DFT results

PBEsol gives monoclinic CoMnSb4 (P2/m, monoclinic) a net magnetization of 0.3 μB per atom.
PBE predicts that CoAsP (P21) has a theoretical band gap of 0.4 eV.
PET-OMAD-S (machine-learned potential) gives an orthorhombic W3GeSi5(100) slab (Fmm2, orthorhombic) (9.1 Å thick layer) an E_surf of 2.1 J m-2.
MACE-MPA-0 (machine-learned potential) gives N_i^× in rock salt TaC (32-atom simulation cell, Ta-rich chemical potentials) a formation energy E_f of 2.9 eV.
vdW-DF predicts that a freestanding sheet of monoclinic TaHfSSe3 (Cm, monoclinic) (2L) has a WF of 5.0 eV.
r2SCAN predicts that the (100) surface of VReSi4 (C2/m) (7.7 Å film) has an electronic DOS in a window of about ±0.2 eV centered on the Fermi energy of 0.558 states/eV per atom.
PBE gives a rhombohedral ordered Ga0.6Al0.4Sb(11-20) slab (R3m, rhombohedral) (8.8 Å thick layer) a mean nearest-neighbour distance of 2.679 angstrom, a film thickness t from the outermost nuclear positions of 7.204 angstrom and a minimum interatomic distance of 2.666 angstrom.
PBEsol predicts that orthorhombic GeSc2SeTe3 (Imm2, orthorhombic) has an atomic volume of 27 Å3/atom.
r²SCAN+SOC gives Cl_S (next to 1 Nb, 1 Ta and 1 W) in a sheet of W2NbTaS8 (1 of 24 replaced) (remark: doubtful: it includes the strain energy of another functional's geometry) an energy of substitution of -0.5 eV.
r2SCAN predicts that a (010) slab of ZrWSi2 (≈10-Å-thick layer with the outermost Zr substituted by Ta, indices in the ordered crystal's lattice basis) has an electronic DOS in a window of about ±0.2 eV centered on the Fermi energy of 0.796 states/eV per atom.
PBE gives a trigonal AlGaNAs(11-20) slab (P3m1, trigonal) (3.6 Å thick layer) (remark: doubtful: it includes the strain energy of another functional's geometry) an E_surf of 0.3 J m-2.
PBE predicts that orthorhombic ordered Hf0.25Zr0.75 (Imm2, orthorhombic) has a theoretical band gap of 0.0 eV.
PBE predicts that the (100) surface of WP2 (C2/m) (11.2 Å film) has an electronic DOS in a window of about ±0.2 eV centered on the Fermi energy of 0.465 states/eV per atom.
r2SCAN predicts that a (111) slab of Ta (thickness of about 10 Å, with substitution of the outermost Ta by Nb) has a WF of 3.7 eV.
LDA gives rutile VO2 (P42/mnm, tetragonal) an electronic DOS in a window of about ±0.2 eV centered on the Fermi energy of 0.557 states/eV per atom, a spin polarization near EF of 78.85 % and a largest on-site spin moment of 0.976 μ_B.
WC gives a neutral Hf vacancy in a sheet of HfSeTe (under +4.8% of biaxial strain in its plane, 36-atom cell) a WF of 5.6 eV.
PBEsol gives the (100) surface of Mg2CdO3 (C2/m) (13.2 Å film) a theoretical band gap of 1.7 eV.
As measured, CdSnP2 (I-42d) has a formation enthalpy of -89.8 kJ/mol. PET-OMat-S (machine-learned potential) gives CdSnP2 (P3m1) a ΔHf of 0.0 eV per atom.
LDA predicts that a freestanding sheet of TiZrTe2P has a WF of 5.2 eV.
WC predicts that PtPdGe2 (Pmc21) has an electronic DOS in a window of about ±0.2 eV centered on the Fermi energy of 0.262 states/eV per atom.
PBEsol predicts that v_In^× (site 3 of 4) in trigonal Al2In4As3Sb3 (P3m1, trigonal) (36-site supercell) has a mean outward NN displacement Δr around the defect of -0.528 angstrom and a largest host-atom relaxation distance of 0.600 angstrom.
PBEsol predicts that tetragonal ordered Hf0.25Zr0.75O2 (I-42m, tetragonal) has a mixing enthalpy with respect to P42/nmc HfO2 and P42/nmc ZrO2 of 0.654 meV/atom.
Experimentally, AlGaO3 (alloy, R-3c) has a band gap of 6.45 eV (film, XPS energy-loss onset). HSE06@PBE predicts that a monoclinic AlGaO3(110) slab (C2/m, monoclinic) (8.7 Å thick layer) has a theoretical band gap of 4.4 eV.
LAK gives Sb_Te (site 2 of 2) in a sheet of ordered GeTe0.75Se0.25 (x_Sb = 16.7%) (remark: doubtful: the moment doesn't fit the electron count, so bands are partly filled on this k-mesh) a cell spin magnetic moment of 0.556 μ_B and a largest on-site spin moment of 0.066 μ_B.